Computed values

Calculations on Ca8Sb4OH2 in I4/mmm with MACE-MPA-0 (machine-learned potential) yield a formation enthalpy of -1.26 eV/atom.

With r2SCAN, we obtain for tetragonal ordered Si<sub>0.75</sub>Ge<sub>0.25</sub>O<sub>2</sub> in P4/mmm a formation enthalpy of -1.49 eV/atom.

With PBE+D3(BJ), we obtain for orthorhombic ordered Cs<sub>0.75</sub>Li<sub>0.25</sub>Ge in Pnma a formation enthalpy of -0.27 eV/atom.

Calculations on hexagonal TaMoS<sub>4</sub> (tantalum molybdenum sulfide) in P-6m2 with r2SCAN+rVV10 (remark: doubtful: it includes the strain energy of another functional's geometry) yield a formation enthalpy of -1.14 eV/atom.

With r2SCAN, we obtain for SnGeO4 in Cmmm (remark: doubtful: it includes the strain energy of another functional's geometry) a formation enthalpy of -1.82 eV/atom.

With MACE-MPA-0 (machine-learned potential), we obtain for tetragonal CoNiCu<sub>2</sub> intermetallic in P4mm a formation enthalpy of 0.04 eV/atom.

With MACE-MPA-0 (machine-learned potential), we obtain for orthorhombic AlB<sub>7</sub>N<sub>7</sub>P in Imm2 (remark: doubtful: it includes the strain energy of another functional's geometry) a formation enthalpy of -0.43 eV/atom.

Calculations on tetragonal MgSnS<sub>2</sub> (magnesium tin sulfide) in P4/nmm with MACE-MPA-0 (machine-learned potential) (remark: doubtful: it includes the strain energy of another functional's geometry) yield a formation enthalpy of -0.72 eV/atom.

With PBEsol, we obtain for cubic MnPtAgGa intermetallic in F-43m a formation enthalpy of -0.19 eV/atom.

With PET-OMat-S (machine-learned potential), we obtain for monoclinic Pd<sub>3</sub>Fe intermetallic in C2/m a formation enthalpy of -0.08 eV/atom. In experiments on Pd3Fe (Pm-3m), the formation enthalpy is -63.99 kJ/mol (high-temperature direct synthesis calorimetry).

Calculations on monoclinic ordered Sn<sub>0.75</sub>Si<sub>0.25</sub>O<sub>2</sub> in C2 with LDA (remark: doubtful: it includes the strain energy of another functional's geometry) yield a formation enthalpy of -1.97 eV/atom.

With PBE, we obtain for Zn2FeSi in Fm-3m (remark: not the ground state) a formation enthalpy of 0.38 eV/atom.

Calculations on RuWTi2O8 in Cm with r2SCAN yield a formation enthalpy of -2.47 eV/atom.

Calculations on BaSrZr2O6 in Fm-3m with PBE yield a formation enthalpy of -3.29 eV/atom.

With MACE-MPA-0 (machine-learned potential), we obtain for monoclinic GaAl<sub>2</sub>Sb<sub>3</sub> (gallium aluminum antimonide) in Cm (ordered, space group Cm) a formation enthalpy of -0.17 eV/atom.

Calculations on trigonal Bi<sub>2</sub>Cu<sub>3</sub>PS<sub>6</sub> in P-3m1 with LDA (remark: doubtful: it includes the strain energy of another functional's geometry) yield a formation enthalpy of -0.19 eV/atom.

With PBEsol, we obtain for tetragonal W<sub>4</sub>BS in I-4m2 (remark: doubtful: it includes the strain energy of another functional's geometry) a formation enthalpy of 0.39 eV/atom.

Calculations on rhombohedral ZnMgSi<sub>2</sub>O<sub>6</sub> in R3 with SevenNet-0 (machine-learned potential) yield a formation enthalpy of -2.45 eV/atom.

With PBEsol, we obtain for stannite Cu2HgSnSe4 in I-42m a formation enthalpy of -0.26 eV/atom.

With PBEsol, we obtain for PbCdSe2 in P3m1 a formation enthalpy of -0.43 eV/atom.

With PBE, we obtain for ZrNbAg2 in Amm2 a formation enthalpy of 0.15 eV/atom.

With SevenNet-0 (machine-learned potential), we obtain for monoclinic ordered Ge<sub>1.5</sub>Si<sub>1.5</sub>N<sub>4</sub> in Cc a formation enthalpy of -0.62 eV/atom.

With PBEsol, we obtain for AgNbO2S in Ima2 a formation enthalpy of -1.51 eV/atom.

With PET-MAD-S 1.6 (machine-learned potential), we obtain for hexagonal ordered Ta<sub>0.5</sub>Nb<sub>0.5</sub>C in P-6m2 a formation enthalpy of -0.61 eV/atom.